Ba3Ag2Sb4 in C2/m, #12 by r2SCAN+rVV10 => N(EF) with SOC 0.12 per eV per atom
Cs2NaGaCl6 in P-3m1, #164 by r2SCAN+rVV10 => mean atomic volume 28 Å³ per atom
C12H24N10O8Zn in P-1, #2 by r2SCAN+rVV10 => single-crystal elastic constant C44 3.5 GPa, single-crystal elastic constant C55 10.5 GPa, single-crystal elastic constant C66 9.0 GPa, single-crystal elastic constant C14 1.2 GPa, single-crystal elastic constant C15 5.2 GPa, single-crystal elastic constant C16 10.8 GPa
Sc2CoPt in Fm-3m, #225 by DFT-r2SCAN => real relative permittivity (n² − k²) at 633 nm -1.2, imaginary dielectric function ε2(633 nm) 16
Pb3IrO7 in Cmcm, #63 by DFT-HSE06 => largest sphere-integrated Ir moment magnitude 0.48 μB
Pd13Se2 in P-1, #2 by DFT-r2SCAN => dNN(Pd–Se) 2.41 Å, NN Pd–Pd separation 2.71 Å
AlPO4-31 in R-3 by DFT-r2SCAN => mean atomic volume 18 Å³ per atom [measured: AlPO4 (P3221): volume = 12.88 Å³/atom (298 K, diffraction)]
CoNi5 in Cmmm by DFT-r2SCAN => mean Bader effective charge QB of Co 0.22 e, mean Bader effective charge QB of Ni -0.04 e
Ti2Pt3Cu3 in R32, #155 by DFT-r2SCAN => reflectance (λ = 450 nm) 52 %, reflectance (λ = 550 nm) 51 %, reflectance (λ = 633 nm) 53 %, reflectance (λ = 650 nm) 54 %
BaLaAgSi3 in Fmmm, #69 by DFT-r2SCAN => bare Drude plasma energy 2.37 eV, minimum Drude plasma frequency over polarization directions 1.82 eV, lowest bulk plasmon energy 12.11 eV, solar-weighted absorptance of an optically thick sample 56 %, VLT (10 nm film) 26 %, width of the energy range where the principal components of Re ε differ in sign 0.00 eV
NiFe2Ti3(PO4)6 in P1, #1 by r2SCAN+U => conduction-band effective mass at 10° from [111] 14 m₀, conduction-band effective mass at 11° from [1−10] 36 m₀, conduction-band effective mass at 16° from the normal to the (001) plane 50 m₀
wollastonite (CaSiO3) in P-1 by DFT-HSE06 => computed direct band gap 6.83 eV, computed electronic band gap Eg with SOC included 6.66 eV
C12H14CoN4O5Se2 in P-1 by r2SCAN+rVV10 => dNN(Co–N) 2.01 Å
Y9Mg5Ni4 in P4/mmm, #123 by DFT-r2SCAN => density of states at the Fermi energy 0.75 per eV per atom
C20H13I in R-3, #148 by DFT-HSE06 => computed direct band gap 3.96 eV, computed electronic band gap Eg with SOC included 3.97 eV, computed smallest direct gap including spin–orbit coupling (SOC) 3.97 eV
CsCuPaS4 in P2_1/m, #11 by r2SCAN+rVV10 => computed VBM–CBM gap 0.0 eV